PBEsol0 predicts that ordered Sn$_{0.5}$Si$_{0.5}$C in P3m1, #156 has a calculated widest gap near the Fermi level of 2.184 eV and a calculated gap between filled and empty levels of 2.184 eV.
r²SCAN gives alpha-quartz silica in P3$_1$21, #152 (remark: doubtful: it includes the strain energy of another functional's geometry) a formation energy of -3.1 eV/atom. In experiments on SiO2 (P3121), the formation enthalpy is -910.6 kJ/mol (298.15 K, CODATA key value).
GGA-PBEsol gives Li$_3$Cu$_2$O$_4$ in C2/m, #12 a density of states within about 0.4 eV of the Fermi level of 0.296 states/eV per atom, a spin polarisation near the Fermi level of 46.80 % and a largest spin moment on one atom of 0.253 μB.
PBE0 gives the point defect Bi$_{Ge}$ (site 2 of 2) in SnGeSiN$_4$ in Pm, #6 (substituted fraction x = 1/4) a calculated widest gap near the Fermi level of 0.818 eV and a calculated gap between filled and empty levels of 0.000 eV.
rev-vdW-DF2 gives the point defect Sb$_{Pb}$ in Cu3Au-type Pt$_3$Pb (substituted fraction x = 1/8) a density of states within about 0.4 eV of the Fermi level of 0.427 states/eV per atom.
revPBE predicts that the neutral point defect Li$_{Al}$ (site 1 of 2) in Li$_2$AgAl$_3$O$_6$ in C2/m, #12 (pure-element reservoirs, 36-atom supercell) (remark: doubtful: it includes the strain energy of another functional's geometry) has a formation energy of 4.5 eV.
GGA-PBE gives the (10$\bar{1}$0) face of AuCuGe$_2$ in P$\bar{3}$m1, #164 (film 6.9 angstroms in thickness) a surface energy of 0.6 J/m2.
r²SCAN predicts that a freestanding sheet of 2H-niobium disulfide in P6$_3$/mmc, #194 (1 layer thick) (remark: doubtful: it includes the strain energy of another functional's geometry) has a formation energy of -1.2 eV/atom.